We ran GGA-PBEsol on PtRuNi<sub>2</sub>Si<sub>2</sub> [P4mm] and found that its cell volume per atom is 12.2 Å³/atom.
When Al<sub>2</sub>GeS [I-42d] is calculated with HISS, the cell volume per atom is 21.7 Å³/atom.
When BaSrCd<sub>4</sub>N<sub>4</sub> [C2/m] is calculated with rev-vdW-DF2, the cell volume per atom is 17.8 Å³/atom.
We ran HSE on Bi<sub>2</sub>Sb<sub>4</sub>O<sub>8</sub>Te [P-1] and found that its cell volume per atom is 23.0 Å³/atom.
We ran GGA-PBEsol on YInSc2Al2N6 [Cm] and found that its cell volume per atom is 11.0 Å³/atom.
When CaTl2SiSe4 [I-42m] is calculated with r²SCAN, the cell volume per atom is 28.3 Å³/atom.
We ran r²SCAN+SOC on InGa<sub>5</sub>ScSb<sub>7</sub> [R3m] and found that its cell volume per atom is 30.7 Å³/atom.
As measured, unstrained MoS2 (R3m) has a volume of 17.61 Å³/atom (diffraction). We ran LDA on 3R-MoS2 [R3m] (+3% uniaxial strain along [11-20]) and found that its cell volume per atom is 17.2 Å³/atom.